Computed values

Ba₂ZnAsBi [P2₁/m], under biaxial strain of -3% in the (010) plane
functional: B1WC
theoretical band gap: 0.9 eV

Sn₂NbPbO₆ [P4mm], lattice parameters set to Sn₂TiPbO₆ values
functional: DFT-HSE06
theoretical band gap: 0.0 eV

Sr₂Zn₃Al [P-6m2], (11-20) plane strained biaxially by +2%, remaining dimensions unchanged
functional: DFT-r2SCAN
theoretical band gap: 0.0 eV

BaCO3 [Pmmn]
functional: DFT-r2SCAN
theoretical band gap: 5.2 eV

vanadium(II) selenide [Cmcm]
functional: DFT-HSE06
theoretical band gap: 2.2 eV

Pt₂Al [Pnma], under biaxial strain of +2.4% in the (010) plane
functional: DFT-HSE06
theoretical band gap: 0.0 eV

C₆H₁₆B₂Cl₄N₂ [P-1], under biaxial strain of +4.5% in the (001) plane
functional: HSE06+D3
theoretical band gap: 7.4 eV

C10H6Cl2N2S2 [P-1]
functional: HSE06+D3
theoretical band gap: 3.5 eV

Y₂GaAlN₄ [C2/m], uniaxial [010] strain of -1%
functional: TASK
theoretical band gap: 2.0 eV

zirconium disulphide [P6₃mc]
functional: HSEsol
theoretical band gap: 1.7 eV
experimental value: ZrS2 (P-3m1): band gap 1.7 eV

UIrGa5 [P4/mmm], +1.5% uniaxial strain along [100]
functional: PBEsol+SOC
theoretical band gap: 0.0 eV

Rb4HfSe4 [I-42m], on the lattice of Rb4HfS4
functional: MS-PBEl
theoretical band gap: 2.9 eV

Hg₄SSe₂Te [P2/m]
functional: DFT-HSE06
theoretical band gap: 0.0 eV

MgMo₅S₈ [F-43m]
functional: AM05
remark: doubtful: the gap is so narrow that the bands may be crossed or inverted
theoretical band gap: 0.1 eV

MgSc₄Ag₂Zn [R-3m]
functional: vdW-DF2
theoretical band gap: 0.0 eV

Li₂SnGeSe₄ [I-42m]
functional: GW (G0W0 from HSE06)
theoretical band gap: 2.2 eV

Ru₂IrO₆ [P-3m1], under biaxial strain of +1.6% in the (0001) plane
functional: HSEsol+SOC
theoretical band gap: 0.0 eV

Sn₄Se₃SC₄N₄F₄ [Pm]
functional: EV93
theoretical band gap: 2.7 eV

ZrCo₃B₂ [P6/mmm]
functional: DFT-PBEsol
theoretical band gap: 0.0 eV

Hg₃S₂Te [P6₃mc]
functional: DFT-HSE06
theoretical band gap: 0.0 eV

In3GaAl2As5P [Cm]
functional: LAK
theoretical band gap: 1.2 eV

CaLaPt₂Ni₆B₂ [P6/mmm], under biaxial strain of -2% in the (0001) plane
functional: WC
theoretical band gap: 0.0 eV

HgTe [P63/mmc], at 4 GPa
functional: WC
theoretical band gap: 0.0 eV
experimental value: HgTe (F-43m) at ambient pressure: band gap 0.0 eV (300 K)

aluminium arsenide [I4/mmm]
functional: OFR2
theoretical band gap: 0.0 eV
experimental value: AlAs (F-43m): band gap 2.16 eV (approximate)

In₅GaP₆ [P3m1], under biaxial strain of -2% in the (0001) plane
functional: DFT-PBEsol
theoretical band gap: 0.5 eV

Hf₂SnGeO₈ [Immm]
functional: vdW-DF-cx
theoretical band gap: 1.8 eV

Ni2SiO4 [Fd-3m]
functional: PBEsol+DMFT
theoretical band gap: 5.8 eV

Al₇P₂As₃Sb₂ [Cm]
functional: DFT-HSE06
theoretical band gap: 1.3 eV

1T-TiTe2 [P-3m1], -0.5% uniaxial strain along [11-20]
functional: HSE06+D3(BJ)
theoretical band gap: 0.0 eV
experimental value: unstrained TiTe2 (P-3m1): band gap 0 eV (metallic, no gap)

Bi₄As₂S₃ [P-3m1]
functional: mTASK
theoretical band gap: 1.3 eV

C₇H₇BrN₂S [P-1], under an applied pressure of 2 GPa
functional: PBEsol+D3(BJ)
theoretical band gap: 3.1 eV

Ti₄AuAl₃ [P4/mmm], lattice parameters set to Ti₄AuIn₃ values
functional: HISS+SOC
theoretical band gap: 0.0 eV